Calculated properties

formula; symmetry; case; functional; remark; total magnetic moment per atom [μB per atom]; observed
VSnS3Se; P21/m; +0.75% uniaxial strain along [001]; PBE+D3(BJ); -; 0.14; -
monoclinic Ni3 Pd1; C2/m; [001] axis strained uniaxially by +0.8%; DFT (PBE); -; 0.59; unstrained Ni0.75Pd0.25 (alloy, Fm-3m): saturation moment per atom 0.59 μB
AuMn2FeO4; Pmmm; -; DFT (PBEsol); -; 1.35; -
monoclinic Ag2 Co1 O4 Sn1; Pc; -; r2SCAN meta-GGA; -; 0.00; -
tetragonal Cd1 Eu2 Zn1; P4/mmm; at a pressure of 3 GPa; RPBE; -; 3.56; -
tetragonal O7 Pb3 Ru2; I4/mmm; -; LAK; doubtful; 0.33; -
hexagonal Mn2 S1 Se1; P-6m2; at a pressure of 5 GPa; DFT (PBE); -; 0.00; -
Ba2FeGaF9; P21; -; PBE+U; -; 0.31; -
cubic Cu1 Fe1 O6 Sr2; Fm-3m; [111] axis strained uniaxially by +2.4%; DFT (PBEsol); -; 0.35; -
rhombohedral Al4 Co1 Rh1 W2; R-3m; at a pressure of 12 GPa; LAK; -; 0.62; -
cubic In1 Mn1 Ni1 Sn1; F-43m; -; MS2; -; 1.02; -
CsVBr3; P63/mmc; +4.5% biaxial strain in the (10-10) plane; RPBE; not the ground state; 0.60; -